First-principles data

In experiments on unstrained SiO2 (P42/mnm), the optical gap is 8.75 eV (single crystal, 290 K, optical absorption threshold). With PBE0@PBE, we obtain for orthorhombic tridymite (silicon dioxide) (C2221) (+1.12% [001]/[010] shear strain) a theoretical minimum direct band gap of 8.061 eV.
Measurements on CdF2 (Fm-3m) find a volume of 13.03 Å³/atom (diffraction). With PET-MAD-S 1.6 (machine-learned potential), we obtain for CdF2 (P42/mnm) a volume per atom of 15.2 Å³ per atom.
As measured, unstrained PbS (Fm-3m) has a volume of 26.06 Å³/atom (250 K, diffraction). Calculations on galena (lead(II) sulfide) (Fm-3m) (uniaxial strain ∥ [001]: +0.8%) with PET-MAD-S 1.6 (machine-learned potential) yield a volume per atom of 26.9 Å³ per atom.
Calculations on hexagonal tungsten disilicide (ε_biax = +2% in the (11-20) plane) with HSE06 yield a theoretical minimum direct band gap of 1.040 eV.